Calculated properties

Task: estimate the PET-OMAD-S (machine-learned potential) result for Y2Cu4AlGa3 intermetallic [No. 38].
Answer: volume 16.7 Å³ per atom

Task: estimate the WC result for V6CrFe intermetallic [No. 123].
Answer: volume 12.2 Å³ per atom

Q: What does PET-OMAD-S+D3(BJ) (machine-learned potential) give for Cu3 S1 Se3 V1 [No. 160]?
A: The volume is 19.1 Å³ per atom.

Q: What does r2SCAN give for As5 B4 In4 P2 Sb1 [No. 121]?
A: The volume is 20.4 Å³ per atom.

Q: What does PBEsol give for Ge11 O16 Pb1 [No. 21]?
A: The volume is 13.7 Å³ per atom.

Task: estimate the PET-OMat-S (machine-learned potential) result for the iron nickel boride Fe3NiB2 [No. 42].
Answer: volume 9.0 Å³ per atom

Task: estimate the PBEsol result for MnFe3Ni2 intermetallic [No. 99].
Answer: volume 11.3 Å³ per atom

Q: What does r2SCAN give for Fe3Ir intermetallic [No. 59] (remark: doubtful: it relaxed to a cell whose proportions differ from the given one's by over 8%)?
A: The volume is 13.0 Å³ per atom.

Task: estimate the PBEsol result for the scandium bismuth telluride ScBiTe [No. 129].
Answer: volume 26.4 Å³ per atom

Task: estimate the PBEsol result for Pd2AgSn4 [R-3m].
Answer: volume 21.6 Å³ per atom

Task: estimate the rVV10 result for Nb1 S3 Se2 Te1 W2 [No. 8].
Answer: volume 21.5 Å³ per atom

Task: estimate the SevenNet-0 (machine-learned potential) result for hR24-tungsten triboride [No. 166].
Answer: volume 9.3 Å³ per atom

Q: What does r2SCAN give for F1 N5 Y6 [No. 12]?
A: The volume is 14.7 Å³ per atom.

Q: What does PBEsol give for Fe2Ir5Ni2 intermetallic [No. 12] (remark: not the ground state)?
A: The volume is 12.8 Å³ per atom.

Task: estimate the HSE06 result for Cs3RbTl2Cl10 [Pmm2].
Answer: volume 37.9 Å³ per atom

Q: What does r2SCAN give for YNiGa2 intermetallic [No. 63]?
A: The volume is 17.1 Å³ per atom.
Experimentally, it has a volume of 17.18 Å³/atom (diffraction).

Q: What does r2SCAN give for BaSrScTiO6 [F-43m]?
A: The volume is 13.2 Å³ per atom.

Task: estimate the PET-OMAD-S (machine-learned potential) result for L12 Pt3Pb.
Answer: volume 16.8 Å³ per atom
In the lab, Pt3Pb (Pm-3m) shows a volume of 16.71 Å³/atom (diffraction).

Task: estimate the PET-OMAD-S (machine-learned potential) result for BaSrAu3 [Amm2].
Answer: volume 27.9 Å³ per atom

Task: estimate the PBEsol result for Li1 N12 Na2 Nb3 Sc6 [No. 42].
Answer: volume 11.1 Å³ per atom

Task: estimate the MACE-MPA-0 (machine-learned potential) result for Rh6CuAg7 intermetallic [No. 38].
Answer: volume 15.9 Å³ per atom

Q: What does PET-MAD-S 1.6 (machine-learned potential) give for Ga1 In1 P1 Sb1 [No. 156]?
A: The volume is 27.4 Å³ per atom.

Task: estimate the MACE-MPA-0 (machine-learned potential) result for Al4 Co1 Cu1 Ni1 Pt1 [No. 107].
Answer: volume 12.8 Å³ per atom

Q: What does PET-OMat-S (machine-learned potential) give for LaYCu2Si2 [P-3m1]?
A: The volume is 19.9 Å³ per atom.

Task: estimate the PBEsol result for YTaIr2Sb2 [Pmn21].
Answer: volume 21.1 Å³ per atom

Q: What does r2SCAN give for the titanium hafnium niobium carbide TiHf2NbC4 [No. 160]?
A: The volume is 11.6 Å³ per atom.

Task: estimate the HSE06 result for CdZn2SSe2 [Cm].
Answer: volume 23.9 Å³ per atom

Task: estimate the r2SCAN result for the scandium molybdenum oxide ScMoO2 [No. 166].
Answer: volume 12.6 Å³ per atom

Q: What does r2SCAN+D3(BJ) give for CaMgLa4Zn6 intermetallic [No. 139]?
A: The volume is 24.0 Å³ per atom.

Q: What does GAM give for the barium silver gold oxide Ba2AgAuO4 [No. 123]?
A: The volume is 20.1 Å³ per atom.

Task: estimate the PBEsol result for As1 Ge2 Mg2 Sb3 [No. 5].
Answer: volume 29.4 Å³ per atom

Q: What does r2SCAN give for Ti3Fe2Ga intermetallic [No. 123]?
A: The volume is 13.6 Å³ per atom.